{"compound": "BaSrP₄O₁₂", "space_group": "P2/m, No. 10", "system": "strained +2.25% in shear between [100] and [010]", "method": "HSE06@PBE", "computed band-gap energy [eV]": 7.0}
{"compound": "ordered Hg₀.₅Zn₀.₅S", "space_group": "P3m1, No. 156", "system": "uniaxial strain ∥ [0001]: +1.6%", "method": "PBE", "mean transverse normal strain [%]": -0.488}
{"compound": "Cd₂ZnSe₃", "space_group": "I4̄m2, No. 119", "system": "+3% biaxial strain in (001), no Poisson relaxation", "method": "r2SCAN", "mean nearest-neighbour (NN) spacing [angstrom]": 2.616, "minimum distance from Se to its nearest neighbors [angstrom]": 2.540, "distance from Se to its farthest first-shell neighbor [angstrom]": 2.696}
{"compound": "simple cubic Sb", "method": "PBE", "DOS within ~0.2 eV of EF [states/eV per atom]": 0.500, "average band velocity magnitude at EF [10⁵ m/s]": 15.62}
{"compound": "AlInGa₂As₄", "space_group": "P4̄m2, No. 115", "system": "uniaxial strain ∥ [110]: -0.75%", "method": "PBEsol", "E(ε) − E(0) [meV per atom]": 0.296, "tension-positive uniaxial stress [GPa]": -0.495}
{"compound": "In", "space_group": "I41/amd", "method": "PET-OMAD-S (machine-learned potential)", "remark": "without LO-TO splitting", "ω_max(Γ) [cm^-1]": 123}
{"compound": "WSSe", "system": "sheet, +1.6% biaxial strain in its plane", "method": "PBEsol", "lowest zone-center optical phonon frequency (negative if imaginary) [cm^-1]": 200.2}
{"compound": "P₂Se₅", "space_group": "Fdd2, No. 43", "method": "PBEsol", "cell parameter a [angstrom]": 10.12, "cell length b [angstrom]": 22.50, "lattice constant c [angstrom]": 6.906, "mass per unit volume [g/cc]": 3.857, "mean nearest-neighbour (NN) spacing [angstrom]": 2.170}
{"compound": "AgInSn₂", "space_group": "P6̄m2, No. 187", "system": "uniaxial strain ∥ [112̄0]: -3%", "method": "r2SCAN", "cell parameter a [angstrom]": 4.509, "lattice constant c [angstrom]": 12.13, "mass per unit volume [g/cc]": 7.352, "mean nearest-neighbour (NN) spacing [angstrom]": 2.903, "minimum distance from In to its nearest neighbors [angstrom]": 2.984, "distance from In to its farthest first-shell neighbor [angstrom]": 3.355}
{"compound": "WMoS₂Se₂", "space_group": "P3̄m1, No. 164", "system": "uniaxial strain ∥ [11̄00]: +0.5%", "method": "r2SCAN+D3(BJ)", "computed band-gap energy [eV]": 0.6, "observed": "WMoS2Se2 (alloy, P63/mmc): optical gap 1.74 eV (nanostructure, UV-Vis absorbance)"}
{"compound": "InB₇P₈", "space_group": "Pmm2, No. 25", "system": "at 1.5 gigapascals", "method": "r2SCAN+D3(BJ)", "cell parameter a [angstrom]": 3.252, "cell length b [angstrom]": 6.908, "lattice constant c [angstrom]": 11.66, "mass per unit volume [g/cc]": 2.778, "mean nearest-neighbour (NN) spacing [angstrom]": 1.872, "minimum distance from B to its nearest neighbors [angstrom]": 1.766}
{"compound": "WMoS₃O", "space_group": "Amm2, No. 38", "method": "r2SCAN", "DOS within ~0.4 eV of EF [states/eV per atom]": 0.534}
{"compound": "ZrTaC2", "space_group": "R-3m", "method": "WC", "DOS within ~0.2 eV of EF [states/eV per atom]": 0.286, "average band velocity magnitude at EF [10⁵ m/s]": 7.174}
{"compound": "CaZnFe₄O₈", "space_group": "R3m, No. 160", "method": "SevenNet-0 (machine-learned potential)", "bulk modulus [GPa]": 134}
{"compound": "Ba₂ZrTiO₆", "space_group": "Fm3̄m, No. 225", "system": "(110) biaxial strain, ε = -0.8%", "method": "HSE06", "computed band-gap energy [eV]": 3.9, "observed": "unstrained Ba2ZrTiO6 (alloy, Pm-3m): band gap 3.3 eV (diffuse reflectance)"}
{"compound": "GeSi₂O₆", "space_group": "C2, No. 5", "system": "uniaxial strain ∥ [001]: +2%", "method": "r2SCAN", "E(ε) − E(0) [meV per atom]": 1.593, "tension-positive uniaxial stress [GPa]": 1.964}